PBE0@PBE predicts that the (110) surface of ZnSe (zinc selenide) (thickness t = 8.0 Å) has an E_vac − E_VBM of 6.78 eV. Experimentally, the (110) surface of ZnSe (F-43m) has an ionisation energy of 6.82 eV ((110) face).

LDA predicts that a 2D sheet of monoclinic BiSbS3 [P2_1/m, #11] (1 monolayer) has an E_vac − E_VBM of 5.99 eV.

PBE gives the (110) surface of tetragonal zircon bismuth vanadate [I4_1/amd, #141] (thickness t = 10.5 Å) an E_vac − E_VBM of 7.66 eV.

PBE gives the (100) surface of tetragonal Pb4SnS5 [I4/mmm, #139] (thickness t = 4.2 Å) an E_vac − E_VBM of 4.76 eV.

WC predicts that the (11-20) surface of α-NaFeO2-type potassium bismuth sulfide (thickness t = 6.2 Å) has an E_vac − E_VBM of 4.22 eV.

vdW-DF-cx predicts that a 2D sheet of monoclinic SnPtSe4 [C2/m, #12] (2 monolayers) has an E_vac − E_VBM of 5.52 eV.

r2SCAN+rVV10 gives a 2D sheet of orthorhombic SnO (tin monoxide) [Pmn2_1, #31] (1 monolayer) an E_vac − E_VBM of 5.72 eV. Experiment gives SnO (P4/nmm) an ionisation energy of 4.65 eV (film, p-type, measured in air, photoelectron spectroscopy in air).

LDA gives the (100) surface of tetragonal Si5C [I-4m2, #119] (slab thickness 5.4 Å, H-passivated) an E_vac − E_VBM of 4.15 eV.